First-principles data

## SnGeO4 (Cmmm), (010) surface, 6.6 Å film
HSE06@PBE results
calculated lowest direct bandgap: 2.890 eV

## GeSi3O8 (P2/m), Bi_{Si} center (site 2 of 2), on 1 of 12 sublattice sites
DFT-r2SCAN results
total spin moment ms of the cell: 1 Bohr magnetons
max. atomic spin moment ms: 0.153 Bohr magnetons

## Mo3Se5S, isolated sheet
DFT-PBE results
remark: doubtful
E_vac − E_CBM: 4.02 eV

## SnGe3 (P6_3mc), V_{Ge}^{0} center (next to 3 Ge and 1 Sn), 32-atom simulation cell, Sn-rich chemical potentials
DFT-PBE results
remark: doubtful: it includes the strain energy of another functional's geometry
ΔEf: 1.09 eV

## AlRu4NbTi2 (R-3m)
DFT-PBE results
lattice parameter a: 4.362 Å
unit-cell edge length c: 21.44 Å

## Sn2Si2S2Te3Se3, isolated sheet
DFT-PBE results
remark: doubtful: it includes the strain energy of another functional's geometry
ΔEf: -0.17 eV/atom

## AlInAsSb (R3m), In_{Sb}^{0} center, 28 atoms/cell
DFT-PBE results
average nearest-neighbor outward relaxation at the defect site: -0.051 Å
maximum host-atom displacement: 0.250 Å

## SnHf2SiO8 (I-4m2), B_{Si} center, on 1 of 4 sublattice sites
PET-OMat-S (machine-learned potential) results
substitution energy E_sub: 2.85 eV

## GeSiO4 (P21), neutral O vacancy (site 3 of 4), 24-atom cell
HSE06@PBE results
calculated widest DOS gap near the Fermi level EF: 5.443 eV
calculated highest occupied to lowest unoccupied eigenvalue gap: 5.443 eV

## Al4MgCdO8 (F-43m)
DFT-PBEsol results
crystal density: 4.414 g/cm³
average distance from each atom to its closest neighbor: 1.941 Å
lattice parameter a: 8.246 Å
average distance d_avg from Al to the 6 nearest atoms: 1.932 Å

## boron nitride (BN) (P-6m2), isolated sheet, 2 ML
HSE06@PBE results
remark: doubtful
E_vac − E_CBM: 0.96 eV
measured: BN (cubic, F-43m): electron affinity -0.3 eV

## Sn2Sb2Se5 (Cm), (010) surface, 11.8 Å film
DFT-PBE results
surface energy: 0.07 J/m2

## ZrHfSr2S4O2 (C2/m)
DFT-PBE results
remark: doubtful: it includes the strain energy of another functional's geometry
ΔEf: -2.27 eV/atom

## KSbO2 (C2/c), (001) surface, 4.6 Å film
LAK results
IP: 4.68 eV

## berndtite (tin disulfide) (P-3m1)
PBE0@PBE results
calculated bandgap: 2.57 eV
measured: band gap 2.1 eV (berndtite)

## NiAl, (110) film, about 14 Å thick
DFT-PBE results
electron work function: 4.76 eV

## lead tin fluoride (PbSnF4) (C222_1), In_{Sn} center, on 1 of 4 sublattice sites
DFT-HSE06 results
calculated highest occupied to lowest unoccupied eigenvalue gap: 1.578 eV
max. atomic spin moment ms: 0.479 Bohr magnetons

## MoW3S8 (P-6m2), Mo_{W}^{0} center (site 2 of 2), 36 atoms/cell
HSE06@PBE results
calculated widest DOS gap near the Fermi level EF: 1.406 eV
calculated highest occupied to lowest unoccupied eigenvalue gap: 1.406 eV
measured: Mo0.25W0.75S2 (alloy, P63/mmc): band gap 2.27 eV (1 layer, 300 K, scanning tunnelling spectroscopy)

## FePtNi2 (Pmmm), (110) surface, 6.3 Å film
DFT-r2SCAN results
remark: doubtful: it includes the strain energy of another functional's geometry
surface energy: 1.87 J/m2

## 3C-SiC (F-43m), Ga substituting for Si, 1 in 27
MACE-MPA-0+D3(BJ) (machine-learned potential) results
substitution energy E_sub: 1.62 eV

## AlIn4As5 (Cm), V_{As}^{0} center (site 1 of 5), 30 atoms/cell
DFT-r2SCAN results
calculated widest DOS gap near the Fermi level EF: 0.635 eV
calculated highest occupied to lowest unoccupied eigenvalue gap: 0.000 eV

## NbTaAsP(010) slab (Imm2), film thickness 6.8 Å
RPBE results
electron work function: 4.54 eV

## potassium trisulfide (K2S3) (Cmc2_1), (100) surface plane, film thickness 14.3 Å
DFT-PBEsol results
surface energy: 0.27 J/m2

## marcasite-type nickel diantimonide, V_{Sb}^{0} center, 24-atom simulation cell, Ni-rich chemical potentials
AM05 results
remark: doubtful: it includes the strain energy of another functional's geometry
ΔEf: 1.78 eV